DFT results

compound  space group  case  functional  remark  E_vac − E_VBM [eV]  experiment
ZrLa2BaO6 (001)  P21/c  12.0 Å slab  DFT-PBEsol  -  4.22  -
thortveitite-type In2Ge2O7 (110)  C2/m  15.9 Å slab  DFT-PBE  -  7.37  -
ZrBaO3 (100)  I4/mcm  9.0 Å slab  DFT-r2SCAN  -  6.11  -
R8 Si (10-10)  -  hydrogen-terminated film, 6.1 Å thick  PW91  -  5.11  -
InRbTe2  -  slab cut parallel to the (101) plane, thickness ≈ 8 Å, Au substituted for the outermost Rb  HSEsol  -  5.79  -
LiBGeO4 (100)  I-4  11.3 Å slab  DFT-r2SCAN  -  7.51  -
ordered GeSe0.5S0.5  -  isolated sheet  DFT-PBEsol  -  4.73  -
SnO2  -  slab cut parallel to the (110) plane, with a thickness of about 7 Å  HSEsol  -  8.03  -
beta-GaS  P63/mmc  sheet, 2 layers  HSE06@PBE  -  6.49  GaS (P63/mmc): ionisation energy = 6.5 eV (ultraviolet photoemission in ultrahigh vacuum)
MoSSe  P63mc  sheet, 2 layers  DFT (LDA)  doubtful  6.05  -
zinc-blende AlAs  F-43m  (110) surface, 8.1 Å film  BLYP  -  5.15  AlAs (F-43m): ionisation energy = 6 eV
Bi2Sb2Se3Te3  -  isolated sheet  HSEsol  doubtful  6.03  -